Calculated properties

1. Cr1 In1 O4 (space group Cmcm, no. 63): r2SCAN+U shifted to the HSE06 gap na(589 nm) 2.09, refractive index nb at 589 nm 2.16, RI at 589 nm (along c) 2.22
2. TlGaSe2 (space group I4/mcm): r2SCAN+rVV10 shifted to the HSE06 gap refractive index perpendicular to the c axis at 589 nm 3.34, RI at 589 nm (along c) 3.41; vs experiment: TlGaSe2 (C2/c): refractive index = 2.8 (in the basal plane, 300 K, Wemple-DiDomenico fit to the index from reflection and transmission), refractive index = 2.9 (single crystal, at 633 nm, light polarisation listed as parallel, [001] acoustic wave)
3. C26H29NO6 (space group P1): r2SCAN+rVV10 shifted to the HSE06 gap refractive index at 589 nm in a direction 17° from the a axis 1.70, principal refractive index at 589 nm (axis inclined 27° to c) 1.71, principal refractive index at 589 nm (35° from b) 1.83
4. Ce1 Cl6 Mn1 (space group C2/m, no. 12): r2SCAN+U+rVV10 shifted to the HSE06 gap refractive index nb at 589 nm 2.02, refractive index at 589 nm in a direction 36° from the a axis 2.30, principal refractive index at 589 nm (axis inclined 53° to c) 2.92
5. I5 La2 (space group P21/m, no. 11): r2SCAN+rVV10 shifted to the HSE06 gap refractive index at 589 nm in a direction 26° from the a axis 2.19, principal refractive index at 589 nm (axis inclined 26° to c) 2.35, refractive index nb at 589 nm 2.38
6. CoMn3(PO4)4 (space group Pm): r2SCAN+U shifted to the HSE06 gap refractive index at 589 nm in a direction 27° from the a axis 2.02, refractive index nb at 589 nm 2.10, principal refractive index at 589 nm (axis inclined 27° to c) 2.12
7. Cs1 I3 Mn1 (space group P63/mmc, no. 194): r2SCAN+U+rVV10 shifted to the HSE06 gap refractive index perpendicular to the c axis at 589 nm 2.07, RI at 589 nm (along c) 2.08
8. C11H10Br2O3 (space group P21, no. 4): r2SCAN+rVV10 shifted to the HSE06 gap refractive index at 589 nm in a direction 5° from the a axis 1.66, index of refraction at 589 nm almost perpendicular to the ab-plane 1.82, refractive index nb at 589 nm 2.02
9. Br2 Cl2 Mn1 (space group C2/c, no. 15): r2SCAN+U+rVV10 shifted to the HSE06 gap refractive index at 589 nm in a direction 34° from the a axis 0.22, principal refractive index at 589 nm (axis inclined 22° to c) 1.77, refractive index nb at 589 nm 2.75
10. Mg3(AsO4)2 (space group P21/c): r2SCAN shifted to the HSE06 gap refractive index nb at 589 nm 1.62, refractive index n for 589 nm light polarised normal to (001) 1.62, na(589 nm) 1.65
11. Se2 Sr1 Te1 (space group Cmc21, no. 36): r2SCAN+rVV10 shifted to the HSE06 gap na(589 nm) 3.79, refractive index nb at 589 nm 2.87, RI at 589 nm (along c) 3.09
12. Rb4LaU3Te8 (space group R-3m): r2SCAN+rVV10 shifted to the HSE06 gap refractive index perpendicular to the c axis at 589 nm 2.22, RI at 589 nm (along c) 2.36
13. Br8 Fe2 Mn1 Tl1 (space group Cm, no. 8): r2SCAN+U+rVV10 shifted to the HSE06 gap principal refractive index at 589 nm (axis inclined 3° to c) 2.09, refractive index nb at 589 nm 2.15, n(589 nm) nearly ⊥ bc 2.15
14. C12H10N6 (space group P-1, no. 2): r2SCAN+rVV10 shifted to the HSE06 gap refractive index at 589 nm in a direction 42° from the a axis 1.60, refractive index at 589 nm in a direction 53° from the a axis 1.94, principal refractive index at 589 nm (axis inclined 39° to c) 2.31
15. K2VCl4F2 (space group C2/m): r2SCAN+U shifted to the HSE06 gap refractive index at 589 nm in a direction 48° from the a axis 1.74, principal refractive index at 589 nm (axis inclined 40° to c) 1.86, refractive index nb at 589 nm 1.86
16. NaCuMgSe2 (space group P2/c): r2SCAN shifted to the HSE06 gap refractive index at 589 nm in a direction 38° from the a axis 2.31, principal refractive index at 589 nm (axis inclined 49° to c) 2.33, refractive index nb at 589 nm 2.36